When L21 FeCo2Si is calculated with OFR2, the net magnetic moment μ is 1.42 Bohr magnetons per atom. As measured, FeCo2Si (Fm-3m) has a saturation moment per atom of 1.49 μB (at 4.2 or 5 K).
When YB6 (Pm-3m) is calculated with revPBE, the c33 is 444 GPa, the c44 is 31.8 GPa and the c66 is 31.8 GPa.
We ran B3LYP on In2La2BaSe7 (Pbam) and found that its unit cell dimension a is 12.519 Å, its unit-cell parameter b is 13.347 Å and its lattice constant c is 4.261 Å.
When Cr5Ge3 (I4/mcm) is calculated with r2SCANh (remark: in its own antiferromagnetic order), the net magnetic moment μ is 0.00 Bohr magnetons per atom.
When CuLa3O2S3 (Pnma) is calculated with optB86b-vdW, the unit cell dimension a is 13.979 Å, the unit-cell parameter b is 3.917 Å and the lattice constant c is 12.440 Å. As measured, it has a = 14.032, b = 3.934, c = 12.521 Å (diffraction, on the paper's own axes).
When ZnGdCsTe3 (Cmcm) is calculated with PBEsol, the unit cell dimension a is 4.368 Å, the unit-cell parameter b is 16.773 Å and the lattice constant c is 11.581 Å. Experiment gives it a = 4.416, b = 16.715, c = 11.699 Å (153 K, diffraction, on the paper's own axes).
When beta-HfB2O5 is calculated with rev-vdW-DF2, the unit cell dimension a is 4.393 Å, the unit-cell parameter b is 6.928 Å, the lattice constant c is 8.995 Å and the interaxial angle β is 90.75 deg. In the lab, it shows a = 4.384, b = 6.905, c = 8.973 Å (X-ray diffraction, on the paper's own axes).
We ran HSE06+D3 on rock-salt ThC and found that its ΔEf is -0.38 eV/atom. As measured, ThC (Fm-3m) has a formation enthalpy of -125.6 kJ/mol (298 K).
We ran r2SCAN+rVV10 with independent particles and G0W0's gap on zinc-blende InP (F-43m) (on the r2SCAN+rVV10 structure) and found that its electronic dielectric constant is 9.08. Measurements on InP (F-43m) find an electronic permittivity of 9.61.
We ran B3LYP on ferruccite (NaBF4) and found that its theoretical band gap is 10.34 eV.
We ran B3LYP on c-Zr3N4 (I-43d) (on the r2SCAN structure) and found that its theoretical band gap is 2.04 eV. Measurements on it find a band gap of 1.6 eV (cubic Th3P4 type, direct; spectroscopy combined with theory, soft X-ray spectroscopy).
When Mo2S3 (P21/m) is calculated with RPBE, the average volume per atom is 17.2 Å³/atom. Experiment gives it a volume of 16.48 Å³/atom (diffraction).